Computed values

Formula & Space group & Case & Theory & Remark & Result & measured \\
\hline
CrK$_2$O$_3$ & Cmc2$_1$, #36 & - & r2SCAN+U & - & bulk modulus B$_0$ 46 GPa & - \\
ClGeH$_3$ & Cmc2$_1$, #36 & - & HSE06 hybrid DFT & - & theoretical lowest direct bandgap 6.03 eV; theoretical band gap in the presence of spin-orbit coupling 5.88 eV & - \\
DyFe5B2 & Immm & (001) surface & r2SCAN meta-GGA & - & γ$_{surf}$ 2.35 J m-2 & - \\
Cu$_4$LaO$_8$Sr$_2$ & Cmmm, #65 & - & r2SCAN, with independent particles & - & film extinction coefficient at 193 nm 0.71; film refractive index at 193 nm 1.83; thickness giving an optical density (OD) of 3 at a wavelength of 193 nm 148 nm & - \\
Y3TaO7 & C2221 & - & r2SCAN meta-GGA & - & crystallographic density D$_x$ 6.35 g/cm³; energy above the lowest-energy combination of other phases -12 meV per atom; energy of cohesion 7.37 eV per atom & - \\
CaCd$_2$ & Imma, #74 & - & r2SCAN meta-GGA & - & mean atomic volume 26.1 Å^3/atom & - \\
Cu$_2$In$_2$S$_5$Zn & Cm, #8 & - & Boltzmann equation in the hybrid HSE06 & - & off-diagonal share of the lattice thermal conductivity at 300 K in an HSE06 BTE calculation 2.02 %; lattice thermal conductivity anisotropy ratio κ$_{max}$/κ$_{min}$ at 300 K (BTE, HSE06) 1.10; lattice contribution to the thermal conductivity at 300 K, minimized over direction (Boltzmann equation, HSE06 hybrid functional) 7.49 W/mK; phonon ⟨Γ/ω⟩ at 300 K (HSE06, BTE) 2.76 %; directionally averaged HSE06 κ$_L$ at 300 K 7.86 W/mK & - \\
zinc-blende CaSe & - & - & r2SCAN+rVV10 & - & formation enthalpy -1.99 eV per atom & CaSe (Fm-3m): formation enthalpy = -88 kcal/mol (298 K) \\
BeC$_2$Mo$_4$ & Cmcm, #63 & - & r2SCAN meta-GGA & - & shear modulus 138 GPa; E 354 GPa & - \\
(010) O$_{12}$P$_4$Sn surface & Pbcn, #60 & - & r2SCAN meta-GGA & - & γ$_{surf}$ 0.80 J m-2 & - \\
rock-salt TiN & Fm-3m & - & vdW-DF3-opt2 & - & mean atomic volume 9.4 Å^3/atom & volume = 9.51 Å³/atom (diffraction) \\
SmSbS & P4/nmm & - & r2SCAN, with independent particles & - & film extinction coefficient at 365 nm 1.49; film refractive index at 365 nm 2.79 & - \\
Fe$_3$O$_3$Se$_2$Sr$_2$ & Pbam, #55 & - & Boltzmann equation in r2SCAN & - & Wigner coherence term as a fraction of the total lattice thermal conductivity at 300 K (r2SCAN, Boltzmann transport) 14.81 %; average frequency-normalised phonon linewidth at 300 K (Boltzmann transport, r2SCAN) 2.97 % & - \\
Bi4In2S9 & P-3c1 & - & r2SCAN+rVV10 & - & net spin moment 0.00 μ_B/atom & - \\
(20$\bar{1}$) Cu$_2$GeHgSe$_3$Te surface & Cm, #8 & - & r2SCAN meta-GGA & - & γ$_{surf}$ 0.39 J m-2 & - \\
CuGePS & Pca21 & temperature: 300 & Boltzmann equation in r2SCAN+rVV10 & - & isotropic average of the lattice thermal conductivity tensor at 300 K (Boltzmann transport, r2SCAN meta-GGA) 13.90 W/mK; lowest principal lattice thermal conductivity at 300 K from the phonon Boltzmann equation with r2SCAN force constants 13.01 W/mK; κ$_L$,max/κ$_L$,min at 300 K (r2SCAN, BTE) 1.15; average frequency-normalised phonon linewidth at 300 K (Boltzmann transport, r2SCAN) 1.30 %; Wigner coherence term as a fraction of the total lattice thermal conductivity at 300 K (r2SCAN, Boltzmann transport) 1.00 % & - \\
spinel MgO$_4$Rh$_2$ & Fd$\bar{3}$m, #227 & - & r2SCAN meta-GGA & - & electron self-trapping energy 0.02 eV; self-trapped electron level depth 0.88 eV & - \\
B$_2$MgO$_4$ & Pbcn, #60 & - & r2SCAN+rVV10 & without LO-TO splitting & highest phonon wavenumber at q = 0 (without LO–TO splitting) 1608 cm^-1 & - \\
(211) B3 MgTe surface & - & - & r2SCAN meta-GGA & - & γ$_{surf}$ 0.54 J m-2 & - \\
(10$\bar{1}$0) PSc$_2$Sn surface & P6$_3$/mmc, #194 & - & r2SCAN meta-GGA & - & γ$_{surf}$ 0.90 J m-2 & - \\
AgInMgSe$_3$ & Cm, #8 & - & r2SCAN+rVV10 & - & net spin moment 0.00 μ_B/atom & - \\
(211) Fe$_4$Nb$_4$Si$_7$ surface & I4/mmm, #139 & - & r2SCAN meta-GGA & - & γ$_{surf}$ 2.28 J m-2 & - \\
Ba$_2$CaO$_6$W & I4/m, #87 & - & HSE06 hybrid DFT & - & theoretical E$_{gap}$ 4.36 eV & band gap = 3.6 eV (powder, diffuse reflectance) \\
PdSr & Pm$\bar{3}$m, #221 & - & r2SCAN+rVV10 & - & formation enthalpy -0.51 eV per atom & - \\
B-site ordered inverse spinel Fe$_2$NiO$_4$ & P4$_1$22, #91 & - & r2SCAN+U with the gap of HSE06, with independent particles & - & film extinction coefficient at 248 nm 1.05; film refractive index at 248 nm 2.77 & - \\
Cu$_6$NbTaTe$_8$ & P$\bar{4}$m2, #115 & - & r2SCAN meta-GGA & - & bulk modulus B$_0$ 34 GPa & - \\
BaSiO3 & P212121 & - & r2SCAN meta-GGA & - & theoretical E$_{gap}$ 5.36 eV & - \\
AuCdCuSiSe4(110) surface & I-4 & - & r2SCAN meta-GGA & - & γ$_{surf}$ 0.38 J m-2 & - \\
zircon O$_4$TbV & - & - & r2SCAN meta-GGA & - & aa component of the lattice thermal conductivity tensor at 300 K (BTE with r2SCAN force constants) 7.88 W/mK; κ$_L$ along b at 300 K (r2SCAN, phonon BTE) 7.88 W/mK; lattice contribution to the c-axis thermal conductivity at 300 K from Boltzmann transport theory at the r2SCAN level 10.03 W/mK; Λ at κ$_{cum}$/κ$_L$ = 0.5 (r2SCAN phonon BTE, 300 K) 40.1 nm; r2SCAN-BTE orientationally averaged lattice thermal conductivity at 300 K in the isotopically pure limit 8.60 W/mK; four-phonon (4ph) share of scattering among the phonons responsible for heat transport at 300 K from the Peierls–Boltzmann equation in r2SCAN 6.0 % & - \\
orthorhombic F$_3$Y & - & - & HSE06, on the structure from r2SCAN, of the electrons alone, at long wavelengths & - & birefringence Δn calculated with HSE06 0.036; n (HSE06) 1.573 & refractive index = 1.46 (at 2500 nm) \\
La$_2$NNi & Cmcm, #63 & - & r2SCAN meta-GGA & - & crystallographic density D$_x$ 7.11 g/cm³; energy above the lowest-energy combination of other phases 9 meV per atom; energy of cohesion 5.21 eV per atom; electronic DOS g(E$_F$) 0.50 per eV per atom & - \\
PSc$_4$Se$_3$ & Cmmm, #65 & - & r2SCAN meta-GGA & - & net spin moment 0.00 μ_B/atom & - \\